Li₂CoGeS₄ in #7 | HSE06 hybrid DFT | calculated widest gap near the Fermi level 2.858 eV | calculated gap between filled and empty levels 2.858 eV | largest spin moment on one atom 2.545 μB
Mg₃Cd₃S₄Te₂ in #6, neutral cadmium-on-magnesium antisite (Cd_Mg) (site 1 of 3), cell size N_atoms = 48 | DD-PBE0 | calculated widest gap near the Fermi level 2.129 eV | calculated gap between filled and empty levels 2.129 eV
K₃FeO₂ (potassium iron oxide) in #92, sulfur on the oxygen site (S_O), 1/8 substitution | HSE12s | calculated widest gap near the Fermi level 1.925 eV | calculated gap between filled and empty levels 1.925 eV | net spin moment of the cell 12 μB | largest spin moment on one atom 2.853 μB
Sr₄NiO₆ (strontium nickel oxide) in #167, selenium on the oxygen site (Se_O), 8.33% Se-doped | r²SCANh (remark: doubtful: the moment doesn't fit the electron count, so bands are partly filled on this k-mesh) | calculated widest gap near the Fermi level 0.636 eV | calculated gap between filled and empty levels 0.000 eV | net spin moment of the cell 1 μB | largest spin moment on one atom 0.680 μB
Tl₂InBiBr₆ (thallium indium bismuth bromide) in #146, cadmium on the thallium site (Cd_Tl) (site 2 of 2), 1/8 substitution | HISS | calculated widest gap near the Fermi level 1.099 eV | calculated gap between filled and empty levels 1.016 eV | net spin moment of the cell 1 μB | largest spin moment on one atom 0.455 μB
thortveitite-type Sc2Ge2O7 in C2/m | HSE03 | calculated widest gap near the Fermi level 6.085 eV | calculated gap between filled and empty levels 6.085 eV
GaAl₅P₃Sb₃ in #25 | r2SCAN meta-GGA | calculated widest gap near the Fermi level 0.457 eV | calculated gap between filled and empty levels 0.457 eV
GaAl₃Sb₄ (gallium aluminum antimonide) in #156, neutral aluminum-on-antimony antisite (Al_Sb) (site 4 of 4), cell size N_atoms = 32 | HSE06 hybrid DFT | calculated widest gap near the Fermi level 0.572 eV | calculated gap between filled and empty levels 0.000 eV
Cs₂Hg₃I₈ (cesium mercury iodide) in #8 | DFT-LDA | calculated widest gap near the Fermi level 1.610 eV | calculated gap between filled and empty levels 1.610 eV
InSbSe in #8 | GW (G0W0@r²SCAN) | calculated widest gap near the Fermi level 1.711 eV | calculated gap between filled and empty levels 1.711 eV
YTaO4 in Pmn21 | r²SCAN+D3(BJ)-ATM | calculated widest gap near the Fermi level 3.576 eV | calculated gap between filled and empty levels 3.576 eV; vs experiment: YTaO4 (P2/c): optical gap 5.1 eV (at an unstated temperature, from absorption and luminescence, on a powder)
InAlP₂ (indium aluminum phosphide) in #8, neutral interstitial fluorine (Fᵢ), cell size N_atoms = 36 | DFT (PBEsol) | calculated widest gap near the Fermi level 1.511 eV | calculated gap between filled and empty levels 0.000 eV; vs experiment: Al0.5In0.5P (alloy, F-43m): smallest direct gap 2.61 eV (film, 6e+17 carriers per cm³, p-type cladding layer in laser structure, photoreflectance)